compound	symmetry	case	theory	result	lab value
tausonite (STO)	-	neutral V(Sr) defect, 40-atom supercell	DFT (PBEsol)	mean outward NN displacement Δr around the defect 0.080 Å; displacement d_max of the most displaced host atom 0.080 Å	-
tetragonal Br3PSc2	No. 123	-	DFT (PBE)	incompressibility 54 GPa	-
YMn6Sn6	P6/mmm	-	DFT (PBEsol)	net magnetic moment μ 0.98 μB/atom	-
Sc2InGaO6	R3	-	DFT (PBEsol)	arithmetic mean of the Voigt and Reuss shear moduli 74.16 GPa; modulus of elasticity (Hill average) 196.4 GPa; elastic modulus C11 310.2 GPa; elastic modulus C12 162.2 GPa; elastic modulus C13 123.1 GPa; elastic modulus C33 254.3 GPa	-
WZ indium arsenide	-	-	HSE06 hybrid DFT	calculated largest energy gap near the Fermi level 0.616 eV; calculated electronic gap between occupied and empty levels 0.616 eV	InAs (wurtzite, P63mc): band gap 0.48 eV (nanostructure, 10 K, polarized photocurrent spectroscopy)
orthorhombic ytterbium zirconium silicide (YbZrSi2)	No. 38	(010)-oriented surface, 8.2 Å thin film	DFT (PBE)	surface energy γ 1.55 J m-2	-
monoclinic Na-Zn-Sn compound Na6ZnSn2	No. 12	(010)-oriented surface, 8.2 Å thin film	DFT (PBE)	calculated bandgap energy 0.00 eV	-
rock-salt InN	Fm-3m	-	PET-OMat-S (machine-learned potential)	maximum zone-centre phonon frequency ω_max of the modelled cell 453.7 cm^-1	-